Simulation summary

| crystal | symmetry | case | functional | remark | electron affinity (EA) [eV] | experiment |
|---|---|---|---|---|---|---|
| BiSbSeTe<sub>2</sub> | C2/m, monoclinic | two-dimensional structure, 1L nanosheet | HSE06 hybrid DFT | - | 4.34 | - |
| Sc<sub>2</sub>O<sub>3</sub> | R-3c, rhombohedral | (0001) facet, thickness t = 9.4 Å | DFT (PBEsol) | - | 3.93 | - |
| MgCd<sub>3</sub>S<sub>2</sub>Se<sub>2</sub> | Cm, monoclinic | (010) facet, thickness t = 4.2 Å | DFT (PBEsol) | - | 3.76 | - |
| ordered In<sub>0.5</sub>Al<sub>0.5</sub>N | P3m1, trigonal | (11-20) facet, thickness t = 6.6 Å | DFT (PBEsol) | - | 4.33 | - |
| Sn3SSe5 | - | sheet | HSE06@PBE | doubtful | 4.80 | - |
| NaAuSe | P6<sub>3</sub>/mmc, hexagonal | (11-20) facet, thickness t = 8.8 Å | DFT (PBEsol) | - | 3.21 | - |
| rutile (TiO<sub>2</sub>) | - | (100) facet, thickness t = 6.9 Å | WC | - | 5.61 | TiO2 (rutile, P42/mnm): electron affinity 4 eV (single crystal, derived from Au barrier height, assuming effective mass 9 m0, Au Schottky barrier) |
| epsilon-GaTe | - | two-dimensional structure, 3 ML | PBE+D3(BJ) | - | 4.06 | - |
| TiS<sub>2</sub> | I-42d, tetragonal | (110) facet, thickness t = 9.6 Å | HSE06 hybrid DFT | doubtful: the cells may differ in a second way, such as a distortion that only some of them made, so their differences needn't come from the stated change | 4.93 | - |
| zinc-blende AlAs | F-43m | (110) surface, 18.1 Å film | r2SCAN+D3(BJ) | - | 4.29 | AlAs (F-43m): electron affinity 3.5 eV (300 K) |
| cubic AlSb | - | (110) facet, thickness t = 4.4 Å | DFT (PBE) | - | 3.70 | electron affinity 3.65 eV (single crystal, (110) face, photoelectric threshold minus gap) |
| wurtzite GaN | - | (10-10) facet, thickness t = 8.3 Å | DFT (PBEsol) | - | 4.11 | electron affinity 4.06 eV ((10-10) face, scanning tunnelling spectroscopy in vacuum) |
| AlPO4 | I-4 | (100) surface, 7.6 Å film | HSE06@PBE | - | 4.18 | - |
| ordered Si<sub>0.5</sub>Ge<sub>0.25</sub>Sn<sub>0.25</sub> | P3m1, trigonal | (11-20) facet, H-terminated 8.1 Å slab | r2SCAN meta-GGA | - | 3.28 | - |
| Sb3Ga3Se6TeS2 | - | sheet | PBE+D3(BJ) | doubtful | 4.47 | - |
| LaYGeI<sub>2</sub> | R3m, rhombohedral | two-dimensional structure, 1L nanosheet | PBE+D3(BJ) | doubtful | 4.34 | - |